First-principles data

| compound | symmetry | system | theory | remark | result | measured |
|---|---|---|---|---|---|---|
| cubic LaAlO3 | - | - | PBE0@PBE | - | theoretical smallest valence-to-conduction band gap at the same k-point 6.007 eV | LaAlO3 (perovskite, R-3c): band gap 5.6 eV |
| α-Sc | - | - | GGA-PBEsol | - | volume 23.6 A^3/atom | volume 24.81 Å³/atom (diffraction) |
| CaF2 | #123 | - | r²SCAN | doubtful: it includes the strain energy of another functional's geometry | total energy with respect to the Pnma structure 211.9 meV atom⁻¹ | - |
| AgBiO2 | #194 | - | GGA-PBE | doubtful: it includes the strain energy of another functional's geometry | E_form -0.70 eV/atom | - |
| InGaP2 | P3m1 | +2% uniaxial strain along [0001] | r²SCAN | - | volume 23.2 A^3/atom | - |
| WMoS4 | P-6m2 | +3% biaxial strain in the (0001) plane | PET-OMat-S+D3(BJ) (machine-learned potential) | - | volume 18.4 A^3/atom | - |
| AuSn3 | #221 | - | GGA-PBEsol | - | E_form 0.03 eV/atom | - |
| ordered Hf0.5Zr0.5N | #12 | - | GGA-PBE | - | volume 11.9 A^3/atom | - |
| Pb2GaSbO6 | #123 | - | GGA-PBE | - | D_calc 8.944 g/cc; mean NN distance 2.133 angstrom; unit-cell parameter a 4.002 angstrom; lattice parameter c 8.137 angstrom; average distance from the Sb site to its 6 nearest neighbors 1.996 angstrom | - |
| TiCoMoAl | #216 | with the lattice vectors of TiWMoAl | revTPSS | - | net spin moment 0.83 μB per atom | - |
| MgCuAl2 | Cmcm | - | GGA-PBE | - | longest Al bond length in the first coordination shell 3.125 angstrom | - |
| CuZr | Pm-3m | +1.5% biaxial strain in the (111) plane | LDA | - | volume 16.5 A^3/atom | - |
| Pt8GeSi3 | P2/m | -0.5% biaxial strain in the (001) plane | GGA-PBE | - | volume 16.1 A^3/atom | - |
| WSeTe | - | free-standing 2D crystal | HSE | - | IP 5.18 eV | - |
| ordered VSe0.5Te0.5 | #12 | - | MACE-MPA-0 (machine-learned potential) | - | shear modulus (VRH average) 29.09 GPa; polycrystalline Young's modulus (Hill) 75.83 GPa | - |
| Ga2InSb2As | #156 | at 6 gigapascals | GW (G0W0 from PBE) | - | theoretical bandgap energy 0.87 eV | - |